Formula  Space group  observed  Theory  Volume per atom [A^3/atom]
Zr3Ru12AlC4  P4/mmm, no. 123  -  HSE06  13.1
AsON  Pmn21, no. 31  -  r2SCAN+rVV10  10.3
Ta11ReGe24  C222  -  r2SCAN  15.9
Ag3TaTe3Se  Pmn21, no. 31  -  r2SCAN  30.8
CuReN2  P63/mmc, no. 194  -  r2SCAN  10.7
CuTi8N4S8  R-3m, no. 166  -  r2SCAN  14.3
Ag8In8SbTe7S7I  P1, no. 1  -  HSEsol  28.8
BeCd7SnSi7As12P4  P1  -  B3LYP  24.1
Na2HI  Cmcm, no. 63  -  r2SCAN+rVV10  24.0
ZnBeTe2  Pna21, no. 33  -  r2SCAN  25.5
stannite-type Cu2ZnSiTe4  -  -  PBEsol  26.0
In2P2Se3S5  Cm, no. 8  -  HSE06+D3  22.9
NiCuGaGe  Pmc21, no. 26  -  r2SCAN  13.8
Hf3SiO8  I-42m, no. 121  -  r2SCAN+rVV10  10.5
Ca5V3O13  P-1, no. 2  -  r2SCAN+U  13.3
Hf3Zr2Pb2B8  P-6m2, no. 187  -  r2SCAN  13.1
Pd2Nb5Mo2N6  P3m1, no. 156  -  r2SCAN+rVV10  11.6
CBTS  Ama2, no. 40  -  r2SCAN  23.5
Pd16BBi7  P1, no. 1  -  r2SCAN  18.3
In4Hf9N6  P-6m2, no. 187  -  r2SCAN  15.6
LaCoSi  P4/nmm  -  PBEsol  19.1
gadolinium oxide  Pbca, no. 61  Gd2O3 (Ia-3): volume 15.70 Å³/atom (diffraction)  HSE06  14.7
BaRuIrB2  C2/c, no. 15  -  r2SCAN  16.0
TaNiIn  F-43m, no. 216  -  r2SCAN  17.5
K4Sc14S21  C2/m  -  PBEsol  21.9
CsAg7Bi8F32  I4/mmm, no. 139  -  PBEsol  15.5
LiFeIr3Al  Amm2, no. 38  -  r2SCAN  12.9
Zr12CdTlC6Te4  P-6, no. 174  -  r2SCAN  18.3
Ta2In2C  P63/mmc, no. 194  -  r2SCAN  17.5
Ag3Ga2(AsO4)3  Ia-3d  -  r2SCAN  11.8
HfZr3O8  P-42m, no. 111  -  r2SCAN  11.2
Ti3SiN2  P63/mmc  -  r2SCAN  11.3